Zn3As2 in I-42d / hybrid DFT (HSE06) / volume per atom 20.5 A^3/atom [lab value: Zn3As2 (Pn-3m): volume 19.61 Å³/atom (diffraction)]
Tl10SeI8 in P1 / DFT-PBE / volumetric mass density 5.90 g/cm³ / E_compound − E_competing phases 30 meV atom⁻¹ / cohesive energy per atom 2.35 eV per atom
Rb7V2F11 in I4/mmm / PET-OMat, harmonic (on a structure that the potential relaxed and DFT didn't) / frequency of the softest zone-centre optic mode with a machine-learning interatomic potential (negative when imaginary) 25 cm⁻¹ / highest Γ-point phonon frequency without LO-TO splitting (machine-learning potential) 462 cm⁻¹ / lowest vibrational wavenumber among modes that double the unit cell (machine-learned force field, negative when imaginary) 12 cm⁻¹ / largest imaginary phonon frequency from a machine-learning potential (given as negative, 0 if none) 0 cm⁻¹ / maximum phonon frequency (machine-learning potential) 506 cm⁻¹ / ⟨ωph⟩ (ML potential) 164 cm⁻¹
Sr7CaYFe in R-3m / DFT (r2SCAN) / volume per atom 48.7 A^3/atom
ZrIBr in R3m / DFT (r2SCAN) / electronic dielectric permittivity εel (r2SCAN meta-GGA) 10.41
K2CrH2O in Immm / DFT (r2SCAN) / maximum atomic magnetic moment μ_max 2.65 Bohr magnetons / saturation magnetization 0.00 T / E(lowest non-FM order) − E(FM) -161.4 meV per magnetic atom
NiPd2Hg in P4/mmm / DFT (r2SCAN) / maximum atomic magnetic moment μ_max 1.02 Bohr magnetons / saturation magnetization 0.00 T / abs((N_↑ − N_↓)/(N_↑ + N_↓)) at EF 0.0 % / E(lowest non-FM order) − E(FM) -4.8 meV per magnetic atom
KOH·4H2O in Cm / optB86b-vdW / net magnetic moment μ 0.00 μB/atom
CoWO4·H2O in C2/m / r2SCAN+U / ΔEf -1.64 eV per atom
AuO(IO3) in Cc / DFT-PBE / volume per atom 20.7 A^3/atom
TaMn4GaAl2 in I4/mmm / DFT (r2SCAN) / net magnetic moment μ 1.50 μB/atom
BaSb2O6 in P63/mcm / DD-r2SCANH with spin-orbit coupling / calculated bandgap 6.33 eV